Simulation summary

monoclinic CuMgF6 (#12) by DFT (r2SCAN) -> calculated bandgap energy 0.0 eV
rhombohedral ZrLa2CaO6 (#146) by hybrid DFT (HSE06) -> calculated bandgap energy 6.0 eV
Cs3Ag2I (P4/mmm) by vdW-DF2 -> calculated bandgap energy 0.6 eV
SbGaO2Se (P4mm), -1.5% biaxial strain in the (001) plane by hybrid DFT (HSE06) -> calculated bandgap energy 1.8 eV
Fe6PtPd (C2/m), C2/m order by DFT (PBEsol) -> calculated bandgap energy 0.0 eV
trigonal Ga2In4N3As3 (#156), +0.75% equibiaxial strain in (0001) by hybrid DFT (HSE06) -> calculated bandgap energy 0.0 eV
monoclinic Ni2Pd2Zr3P4 (#6) by DFT (PBEsol) -> calculated bandgap energy 0.0 eV
tetragonal TaScO4 (#88), 20 GPa by DFT (r2SCAN) -> calculated bandgap energy 4.4 eV
hexagonal Xe (#194) by HISS+SOC -> calculated bandgap energy 7.4 eV [observed: Xe (solid): band gap = 9.28 eV (ionization to conduction band bottom)]
hexagonal RuZrP, -1% equibiaxial strain in (11-20) by LAK -> calculated bandgap energy 0.0 eV [observed: unstrained RuZrP (P-62m): band gap = 0 eV (a metal, no gap)]
tetragonal Cu3Ni4 (#139), -0.75% equibiaxial strain in (001) by hybrid DFT (HSE06) -> calculated bandgap energy 0.0 eV
orthorhombic Cu5Mn (#38) by hybrid DFT (HSE06) (remark: not the ground state) -> calculated bandgap energy 0.0 eV
rhombohedral CdNiLa2O6 (#148), R-3 ordered phase, 50% dissimilar pairs by PBE0 -> calculated bandgap energy 3.4 eV
hexagonal Fe6HfGe4Si2 (#191) by DFT (PBEsol) (remark: doubtful) -> calculated bandgap energy 0.0 eV
rhombohedral BiInK2Cl6 (#146) by DD-r2SCANH -> calculated bandgap energy 4.3 eV
cubic PtCo4Fe (#216) by hybrid DFT (HSE06) -> calculated bandgap energy 0.0 eV
ullmannite-type BiIrS by DD-r2SCANH -> calculated bandgap energy 1.2 eV
triclinic Ru2As2TeSe (#2), 6 GPa by DFT (r2SCAN) -> calculated bandgap energy 1.0 eV
rhombohedral Zn3Pb2Se5 (#160), 3 GPa by DFT (PBEsol) -> calculated bandgap energy 0.3 eV
Mo5Ir3Ni2 (Cm), at 10 GPa by BLYP -> calculated bandgap energy 0.0 eV
tetragonal Li8Pt (#139), -3.6% equibiaxial strain in (001) by DFT (PBEsol) -> calculated bandgap energy 0.0 eV
B1 ZnSe, 2 GPa by DFT (PBEsol) -> calculated bandgap energy 0.0 eV [observed: ZnSe (phase not stated) at ambient pressure: band gap = 2.8 eV (77 K)]
orthorhombic Be3PbS3Se (#25) by DFT (LDA) -> calculated bandgap energy 0.4 eV
monoclinic PbZrCa2O6 (#14), lattice fixed to that of Sr2ZrPbO6 by r2SCAN+rVV10 -> calculated bandgap energy 2.4 eV
tetragonal MoGd2O6 (#121) by DFT (PBEsol) -> calculated bandgap energy 3.1 eV [observed: MoGd2O6 (C2/c): band gap = 3.28 eV (powder, absorption edge from reflection spectrum)]
trigonal Mg2Hg2SSe3 (#156) by DFT (r2SCAN) -> calculated bandgap energy 0.7 eV
triclinic C4H5BrN2O (#2), 4 GPa by r2SCAN+rVV10 -> calculated bandgap energy 3.6 eV
monoclinic SnCd2Se3S (#8), ε_[001] = +3.6%, uniaxial by B3PW91 -> calculated bandgap energy 2.4 eV
trigonal Sn3Ge2Si3 (#156), 2 GPa by hybrid DFT (HSE06) -> calculated bandgap energy 0.0 eV
Co2Ag2Ir3 (Cm), +1.6% biaxial strain in the (001) plane by HISS -> calculated bandgap energy 0.0 eV
triclinic C8Br8O2Te2 (#2) by N12-SX -> calculated bandgap energy 1.5 eV
orthorhombic AlGa2As3 (#36), Cmc21 ordered phase, 44% dissimilar pairs by DFT (PBEsol) -> calculated bandgap energy 0.8 eV